## chromatite (calcium chromate)
HSE06 hybrid DFT results
V/N: 13.7 Å^3/atom
lab value: volume 13.89 Å³/atom (diffraction)

## W2ReB (space group Pnma)
r2SCAN meta-GGA results
total magnetic moment per atom: 0.00 μ_B/atom

## silver oxide (space group Immm)
DFT (PBE) results
total magnetic moment per atom: 0.00 μ_B/atom

## F5Pd2 (space group C2221)
r2SCAN meta-GGA results
maximal altermagnetic spin-splitting energy: 0.21 eV
average AM spin splitting: 0.044 eV
altermagnetic (AM) stabilisation energy ΔE = min(E_non-AM) − min(E_AM): 3.1 meV per magnetic atom

## dichromium pentoxide (space group C2/m), transition: Néel
r2SCAN+U fit to orders, Monte Carlo results
antiferromagnetic ordering temperature T_N by total-energy mapping: 73 K
lab value: Cr2O5 (phase not stated): Néel temperature 100 K

## Cu13Se5Te11Ti5 (space group P1)
r2SCAN+rVV10 results
remark: the magnetic order is undecided
max. atomic moment: 0.84 μB
net magnetization: 0.01 T
energy gain of the FM state over the most stable alternative spin configuration: 0.0 meV per magnetic atom

## CsN2Ta (space group I-42d)
r2SCANh results
total magnetic moment per atom: 0.00 μ_B/atom

## osmium tetroxide (space group C2/c)
r2SCAN meta-GGA results
theoretical density: 5.23 g/cm3
signed distance to the hull of all other phases (positive above): -174 meV/atom
cohesive energy (E_coh): 4.92 eV per atom
lab value: density 5.1 g/cm³

## GdSb3Th2 (space group P63/mmc)
r2SCAN+rVV10 results
remark: the magnetic order is undecided
max. atomic moment: 7.09 μB
net magnetization: 0.00 T
absolute DOS spin polarization at E_F: 0.0 %
energy gain of the FM state over the most stable alternative spin configuration: -1 meV per magnetic atom

## UCo2BeSi (space group P4/nmm), no spin
r2SCAN meta-GGA results
ΔH_f: -0.26 eV per atom

## cesium telluride (space group Pnma)
HSE06 hybrid DFT results
calculated E_g (direct): 2.56 eV
lab value: band gap 3.3 eV

## Cr2F6Li (space group P42nm)
r2SCAN+U results
theoretical density: 3.66 g/cm3

## Sr2BiI2 (space group R-3m)
r2SCAN+D3 results
max. atomic moment: 0.16 μB
net magnetization: 0.02 T
absolute DOS spin polarization at E_F: 3 %
energy gain of the FM state over the most stable alternative spin configuration: 1 meV per magnetic atom

## PbSb2O6-type strontium metaantimonate
HSE06 hybrid DFT results
calculated E_g (direct): 5.11 eV

## Fe3GaS6 (space group P1)
r2SCAN+rVV10 results
ΔH_f: -0.52 eV per atom

## NaHP2O6 (space group C2)
r2SCAN meta-GGA results
V/N: 13.1 Å^3/atom